Computed values

## inverse Heusler Mn2CoGa [F-43m], Ru substituting for Co, 1 in 8
DFT-PBEsol results
remark: doubtful
cell length a: 5.692 Å
average distance from the impurity site to the 8 nearest atoms: 2.520 Å
change in average atomic volume: 1.514 %

## zinc selenide (ZnSe) [No. 136], Sb-for-Se substitution, 1 in 16
hybrid DFT (HSE06) results
calculated widest DOS gap near the Fermi level EF: 1.782 eV
calculated HOMO-LUMO energy gap ΔEHL: 0.000 eV
experimental value: undoped ZnSe (F-43m): band gap 2.8 eV (bulk)

## PtPdCu2 [No. 225]
DFT (LDA) results
electronic density of states near the Fermi level (within about 0.2 eV): 1.245 states/eV per atom
average vF: 2.157 10⁵ m/s

## ZrPd2Al5(1 0 0) slab [No. 139], 8.2 Å film
optB88-vdW results
electronic density of states near the Fermi level (within about 0.2 eV): 0.446 states/eV per atom

## AuInSb(1 1 0) slab [No. 216], 7.1 Å film
r2SCAN+SOC results
remark: doubtful
electronic density of states near the Fermi level (within about 0.2 eV): 0.425 states/eV per atom

## PdSe [P42/mmc]
DFT-PBEsol results
cell volume per atom: 21.4 Å³/atom
experimental value: PdSe (P42/mbc): volume 19.50 Å³/atom (153 K, diffraction)

## ScPd7As2(1 0 0) slab [No. 139], 4.0 Å film
DFT (r2SCAN) results
work function Φ: 4.44 eV

## TeAsI [No. 11], atomically thin sheet, 3 layers
HSE06+D3 results
electron affinity χ: 4.34 eV